r2SCAN run on orthorhombic Bi2WO6 [Aea2, orthorhombic], uniaxially strained by -1.5% along [010] (remark: without LO-TO splitting) finished: maximum zone-center phonon frequency (no LO-TO splitting) = 989 cm⁻¹ [expt.: unstrained Bi2WO6 (orthorhombic Aurivillius, Pca21): highest zone-centre phonon = 816 cm⁻¹ (powder, 300 K, Raman)]
HSE06 run on elpasolite Cs2KCuF6, -1.6% (111) biaxial strain finished: calculated electronic band gap = 4.19 eV
PBE0 run on tetragonal K2NiBr5 [I4mm, tetragonal] finished: total magnetic moment per atom = 0.12 μ_B/atom
r2SCAN run on L12 TaCo3, +0.75% (001) biaxial strain finished: frequency of the lowest Γ-point optical mode (negative values denote imaginary frequencies) = 172.6 cm⁻¹
r2SCAN+D4 run on rhombohedral Zn2GaAl3O8 [R-3m, rhombohedral], biaxially strained by +2.4% in the (0001) plane, cell otherwise fixed finished: energy difference ΔE with respect to the unstrained lattice = 16.57 meV/atom, mean in-plane stress σ∥ (positive = tensile) = 11.00 GPa
vdW-DF3-opt1 run on wurtzite GaN [P63mc, hexagonal] finished: enthalpy of formation = -0.63 eV atom⁻¹ [expt.: formation enthalpy = -160 kJ/mol]
r2SCAN+D3(BJ) run on trigonal TiSn2S3Se3 [P3m1, trigonal] finished: enthalpy of formation = -0.80 eV atom⁻¹
PBEsol run on MnPt3Ga2 [P-3m1] (remark: not the ground state) finished: bulk modulus B = 189 GPa
PET-MAD-S 1.6 (machine-learned potential) run on HfZrTaNb5S12 [P1] finished: volume = 21.2 Å3/atom
AK13 run on ZrPbO4 [I-4m2] finished: effective mass of electrons = 0.76 mₑ
HSE06 run on orthorhombic BeSiN2, +0.8% (001) biaxial strain finished: calculated electronic band gap = 6.53 eV
r2SCAN run on delafossite AgAlO2 [R-3m, rhombohedral] finished: unit-cell parameter a = 2.879 Å, c-axis lattice parameter = 18.38 Å, crystallographic density Dx = 6.298 g cm⁻³, mean distance to the closest neighbouring atom = 1.965 Å, shortest Al–neighbor distance in the first coordination shell = 1.917 Å, longest Al bond length in the first coordination shell = 1.917 Å [expt.: a = 2.887, c = 18.316 Å (3-layer polytype, powder XRD)]
r2SCAN50 run on MgCd2Hg2Te5 [Imm2] finished: calculated smallest direct gap = 3.312 eV
PBEsol+DMFT run on tetragonal HfTiSn2 [P4/mmm, tetragonal] finished: largest paramagnetic-state d-shell local moment at long times = 0.202 Bohr magnetons, largest instantaneous d-shell moment m_inst = 1.625 Bohr magnetons, quasiparticle mass enhancement = 1.139
optB88-vdW run on cubic NiSiGe [F-43m, cubic] finished: elastic stiffness c44 = 37.64 GPa, Poisson's ratio (Voigt–Reuss–Hill average) = 0.367, polycrystalline longitudinal sound velocity = 5.204 km s⁻¹, transverse elastic wave velocity in the polycrystal = 2.388 km s⁻¹, Debye temperature from elastic constants = 325.1 K
LDA run on monoclinic Sc4PbGe3 [Cm, monoclinic] finished: DOS near EF (about ±0.4 eV) = 0.528 states/eV per atom, ScPb–ScGe mixing energy (Cmcm endmembers as reference) = 58.22 meV/atom
PBEsol run on rhombohedral In4AlP2As3 [R3m, rhombohedral] finished: bulk modulus B = 63 GPa
LDA run on YTaO4 [I-4m2] finished: harmonic mean of the directional hole effective masses = 2.878 mₑ, GH = 29.62 GPa, Young's modulus (Voigt–Reuss–Hill average) = 84.27 GPa, elastic stiffness c11 = 370.9 GPa, elastic stiffness c12 = 99.05 GPa [expt.: YTaO4 (P2/c): Young's modulus = 182 GPa (film, nanoindentation)]
PBEsol run on ScAuPb [F-43m] (remark: without LO-TO splitting) finished: maximum zone-center phonon frequency (no LO-TO splitting) = 184 cm⁻¹
HSEsol run on rhombohedral Cu3VS3Se [R3m, rhombohedral] finished: volume = 19.8 Å3/atom
PBEsol+D3 run on trigonal SrAl2Ge2O8 [P-3, trigonal] finished: calculated electronic band gap = 3.68 eV
HSE06 run on tetragonal CaRuGa2 [P4/mmm, tetragonal] finished: Debye temperature from elastic constants = 382.9 K
r2SCAN run on orthorhombic WRuAl2 [Amm2, orthorhombic] finished: crystallographic density Dx = 9.709 g cm⁻³, mean distance to the closest neighbouring atom = 2.685 Å, unit-cell parameter a = 4.430 Å, b lattice parameter = 5.646 Å, c-axis lattice parameter = 9.268 Å, mean Al-site bond distance (CN = 12) = 2.737 Å
r2SCAN run on cubic Fr2LuAgI6 [Fm-3m, cubic] finished: effective mass of electrons = 0.24 mₑ
HSE06 run on RbKAgTiOF5 [Imm2] finished: volume = 16.6 Å3/atom
r2SCAN run on tetragonal Y2Ag3 [I4/mmm, tetragonal], in the unit cell of Sc2Ag3 finished: DOS near EF (about ±0.2 eV) = 0.572 states/eV per atom, ħω_p (directional average) = 4.577 eV, Drude ħω_p (ab-plane component) = 4.769 eV, ħω_p,c = 4.168 eV, directionally averaged resistivity–mean free path product = 12.80 10⁻¹⁶ Ω m², in-plane ρ0 × λ (⊥ c) = 12.16 10⁻¹⁶ Ω m²
LC-ωPBE run on tetragonal MgZnSn2As4 [I-4, tetragonal], +1% (100) biaxial strain finished: calculated electronic band gap = 5.37 eV
PET-OMat-S (machine-learned potential) run on VRh2Cu [Ama2] finished: bulk modulus B = 215 GPa
HSE06 run on orthorhombic TaRuIrAl [Pmmm, orthorhombic] finished: DOS near EF (about ±0.2 eV) = 0.286 states/eV per atom, mean Fermi velocity ⟨vF⟩ = 7.787 10⁵ m/s
LDA run on trigonal ZrVI6 [P-31m, trigonal], under 2 GPa pressure (remark: not the ground state) finished: volume = 30.9 Å3/atom
vdW-DF2 run on monoclinic MgAgZn4Al6 [C2/m, monoclinic] finished: volume = 18.0 Å3/atom
mBEEF run on tetragonal MnCo2Pt [P4/mmm, tetragonal] finished: total magnetic moment per atom = 2.01 μ_B/atom